Calculations on GaCl2I (P-1, No. 2) with DFT (LDA) yield a wavenumber of the lowest-lying optical phonon at the Brillouin zone centre (negative if imaginary) of 36.01 cm⁻¹.
With DFT-PBEsol, we obtain for CoGaGe (F-43m, No. 216) a formation energy from the elements of -0.21 eV atom⁻¹.
With DFT-PBEsol, we obtain for Na2Au2SnPbO4 (C2, No. 5) a volumetric mass density of 8.497 g cm⁻³, an average nearest-neighbour interatomic distance of 2.150 Å, a lattice constant a of 8.899 Å, a cell length b of 7.956 Å, a unit-cell edge length c of 6.088 Å and a conventional unit-cell parameter β of 131.2 deg.
With DFT-r2SCAN, we obtain for Cd4Zn4S5Se3 (R3m) a wavenumber of the lowest-lying optical phonon at the Brillouin zone centre (negative if imaginary) of 20.22 cm⁻¹.
Calculations on Nb2CrMn (Fm-3m, No. 225) (in the Nb2CrRu lattice) with DFT-r2SCAN yield a DOS near EF (about ±0.2 eV) of 0.554 states/eV per atom, a spin polarisation in the vicinity of the Fermi level of -63.17 % and a largest on-site spin moment of 1.057 μB.
As measured, unstrained AgInSe2 (I-42d) has a volume of 27.27 Å³/atom (diffraction). Calculations on tetragonal AgInSe2 (-3% strain applied along the [110] axis) with PET-OMAD-S (machine-learned potential) yield a V/N of 27.1 Å³ per atom.
With PBEsol+DMFT, we obtain for MnFePtNi3 (P4mm, No. 99) a largest persistent d-electron local moment in the paramagnet of 3.361 μB and a max. instantaneous d moment of 3.555 μB.
Calculations on Zr4CoAg (P4/mmm) with r2SCAN+rVV10 yield a formation energy from the elements of -0.16 eV atom⁻¹.
With DFT-PBEsol, we obtain for PtNi2Si (I4/mcm, No. 140) an intrinsic resistivity at 300 K of 18.8 micro-ohm cm.
Calculations on AuCu4Ag (F-43m) (on the lattice of AuCu4In) with TM yield a DOS near EF (about ±0.2 eV) of 0.335 states/eV per atom.
Calculations on GdInO3 (R-3c, No. 167) with DFT-HSE06 yield a computed Eg of 4.18 eV.
Calculations on MoCu2 (I4/mmm, No. 139) with DFT-HSE06 yield a formation energy from the elements of 0.26 eV atom⁻¹.
Calculations on FeCN2 (P-6m2, No. 187) with DFT (LDA) (remark: doubtful: it includes the strain energy of another functional's geometry) yield a formation energy from the elements of -0.05 eV atom⁻¹.
With DFT-HSE06, we obtain for Cu2Al (P21/m, No. 11) a computed Eg of 0.00 eV.
Calculations on TiSi3C4 (Pmm2, No. 25) (biaxially strained by +0.5% in the (001) plane) with r2SCAN+D3(BJ)-ATM yield a wavenumber of the lowest-lying optical phonon at the Brillouin zone centre (negative if imaginary) of 206.6 cm⁻¹, a ⟨ε∞⟩ of 9.170 and a direction-averaged n(0) of 3.028.
Calculations on Ta4ZnC2S (P-6m2) with r2SCAN+SOC yield a V/N of 13.9 Å³ per atom.
With GFN1-xTB (tight binding), we obtain for Pb3HgSeTe3 (Amm2, No. 38) (remark: doubtful: it relaxed to a cell whose proportions differ from the given one's by over 8%) a GH of 41.28 GPa, a VRH Young's modulus of 106.7 GPa, an isotropic Poisson ratio (VRH) of 0.292, a speed of sound (longitudinal, polycrystalline) of 3.873 km s⁻¹, an isotropic aggregate VS of 2.099 km s⁻¹ and an elastic-constant Debye temperature TD of 228.4 K.
With DFT-r2SCAN, we obtain for KNa2N9 (C2/m, No. 12) a low-frequency dielectric constant of 4.6.
With PET-MAD-S 1.6 (machine-learned potential), we obtain for Be2PbS3 (P-3m1) (remark: without LO-TO splitting) a top zone-centre optical mode of 474 cm⁻¹.
Measurements on unstrained TaS2 (2H, P63/mmc) find a highest zone-centre phonon of 400 cm⁻¹ (Raman spectroscopy). With rVV10, we obtain for TaS2 (R-3m, No. 166) (biaxially strained by -1.6% in the (0001) plane) (remark: without LO-TO splitting) a top zone-centre optical mode of 366 cm⁻¹.
With PET-OMat-S (machine-learned potential), we obtain for L12 PtNi3 (Pm-3m, No. 221) ((110) biaxial strain, ε∥ = +2%, ε⊥ = 0) a wavenumber of the lowest-lying optical phonon at the Brillouin zone centre (negative if imaginary) of 134.2 cm⁻¹.
With DFT-PBEsol, we obtain for TiMnPt2 (I4/mmm) (remark: without LO-TO splitting) a top zone-centre optical mode of 257 cm⁻¹.
Experimentally, unstrained ZrS3 (P21/m) has a band gap of 2.0 eV (roughly, at an unstated temperature). Calculations on ZrS3 (P21/m, No. 11) (+2.25% strain applied along the [100] axis) with HSE06+D3(BJ) yield a computed Eg of 1.92 eV.
With SevenNet-0 (machine-learned potential), we obtain for Fe3Al2Si (P4/mmm, No. 123) a formation energy from the elements of -0.46 eV atom⁻¹.